Calculated properties

- KInO₂ [P6₃/mmc]: LDA mean atomic volume 14 Å³ per atom
- orthorhombic platinum silicide: vdW-DF3-opt1 density of states within about 0.4 eV of the Fermi energy 0.246 states/eV per atom
- magnesium gallium selenide [P4̄2m]: HSE06 E_form -0.9 eV/atom
- cubic calcium zirconate: HSE06 mass per unit volume 4.312 g/cm3, mean NN distance 2.221 angstrom, a 4.102 angstrom, average distance between Zr and its 6 nearest neighbours 2.051 angstrom [experimental value: a = 4.02 Å (diffraction); CaZrO3 (perovskite type, Pnma): density = 4.621 g/cm³ (X-ray cell volume)]
- MnFeCoGa [Pmm2], (2,2) superlattice: r²SCAN (remark: doubtful: the cell may not be fully relaxed) E_form -0.1 eV/atom
- Pu2Ir3Rh3B4 [P6/mmm], 1 + 1 superlattice: HSE06 density of states within about 0.4 eV of the Fermi energy 0.297 states/eV per atom, near-E_F spin polarization 40.44 %, largest local magnetic moment (spin contribution) 5.005 Bohr magnetons
- Hf₂Ge [I4/mcm]: r²SCAN-L (remark: doubtful: it includes the strain energy of another functional's geometry) E_form -0.6 eV/atom
- CaF2-type platinum dialuminide: RPA@r²SCAN E_form -0.9 eV/atom [experimental value: formation enthalpy = -252 kJ/mol (quoted from the de Boer and Pretorius compilations)]